| Compound | Space group | Case | experimental value | Theory | Remark | Result |
|---|---|---|---|---|---|---|
| Fe₂NF | P-4m2 | pressure: 5 GPa | - | SCAN | - | calculated band-gap energy 0.00 eV |
| NaLi₂Bi₃S₆ | C2/m | -1.5% biaxial strain parallel to (010) | - | DFT (PBE) | - | wavenumber of the lowest-lying optical phonon at the Brillouin zone centre (negative if imaginary) 48.29 cm⁻¹; ε∞ (isotropic average) 9.219; orientationally averaged refractive index in the long-wavelength limit 3.036 |
| PbGa | Pm-3m | - | - | DFT (PBE) | - | mean atomic volume 25.8 Å³ per atom |
| TiSiO4 | P63mc | - | - | AM05 | doubtful: it includes the strain energy of another functional's geometry | heat of formation -2.83 eV atom⁻¹ |
| TiIrSi₂ | P2₁/m | +2.25% strain applied along the [001] axis | - | DFT (PBEsol) | - | calculated band-gap energy 0.00 eV |
| CsPb₂I₅ | I4/mcm | - | - | DFT (PBE) | - | directional harmonic mean hole mass ⟨1/mh*⟩⁻¹ 0.976 m_0 |
| Ge5Si7 | Pmm2 | - | - | rVV10 | - | directional harmonic mean hole mass ⟨1/mh*⟩⁻¹ 0.161 m_0 |
| Ba₂CeWS₆ | P4/mmm | - | - | DFT (PBEsol) | doubtful | N(E) within ~0.2 eV of EF 0.478 states/eV per atom |
| NbWTa₂S₃Te₃Se₂ | P3m1 | -3% biaxial strain parallel to (0001) | - | DFT-LDA | doubtful: it includes the strain energy of another functional's geometry | E_strained − E_unstrained -24.80 meV atom⁻¹ |
| KNaCr₂Se₄ | C2/m | AFM stacking of FM (100) layers | - | HSEsol | - | largest atomic spin magnetic moment 3.165 Bohr magnetons |
| PdAu₃ | I4/mmm | - | - | r2SCAN meta-GGA | - | N(E) within ~0.2 eV of EF 0.300 states/eV per atom; Fermi velocity averaged over the Fermi surface 9.779 10⁵ m/s |
| CsH2AsO4 | P21/m | -0.5% uniaxial strain along [100] | - | DFT (PBE) | - | me* 0.56 m_0 |
| BaSrTi₂O₆ | Cm | -0.8% biaxial strain parallel to (010) | - | rigid-ion Morse (force field) | doubtful | E_strained − E_unstrained 1.754 meV atom⁻¹; mean in-plane stress σ∥ (positive = tensile) -2.852 GPa |
| Hg₃SeTe₂ | P3m1 | - | - | DFT (PBE) | - | K0 36 GPa |
| ordered Ta₀.₂₅Nb₀.₇₅C | Pm-3m | - | - | DFT (PBE) | - | wavenumber of the lowest-lying optical phonon at the Brillouin zone centre (negative if imaginary) 168.3 cm⁻¹ |
| Ni₃Ag₃Ga₂ | Pmmm | - | - | DFT (PBE) | - | mean atomic volume 14.3 Å³ per atom |
| RuZrMo₄N₆ | P3m1 | +1% strain applied along the [1-100] axis | - | DFT (PBEsol) | - | N(E) within ~0.4 eV of EF 0.551 states/eV per atom |
| CdMn₃Te₄ | P-3m1 | - | - | DFT (PBE) | - | heat of formation -0.12 eV atom⁻¹ |
| ScGaZnO4 | R3m | on the lattice of InGaZnO4 | - | DFT-LDA | - | calculated minimum direct band gap 2.236 eV |
| Zn₂SnGeO₆ | R3 | -0.75% biaxial strain parallel to (0001) | - | SevenNet-l3i5 (machine-learned potential) | - | mean atomic volume 10.8 Å³ per atom |
| PbZnTe2 | R-3m | - | - | DFT-LDA | - | N(E) within ~0.2 eV of EF 0.245 states/eV per atom; Fermi velocity averaged over the Fermi surface 6.723 10⁵ m/s |
| ordered AlAs₀.₅Sb₀.₅ | P3m1 | -2% biaxial strain parallel to (0001) | - | PET-OMAD-S (machine-learned potential) | - | mean atomic volume 25.1 Å³ per atom |
| ZrSnO₄ | C2 | biaxially strained by +1.5% in the (001) plane, cell otherwise fixed | - | DFT (PBEsol) | doubtful | directional harmonic mean hole mass ⟨1/mh*⟩⁻¹ 3.304 m_0 |
| Ge | - | - | volume = 22.64 Å³/atom (298 K, diffraction) | DFT (PBEsol) | - | mean atomic volume 23.0 Å³ per atom |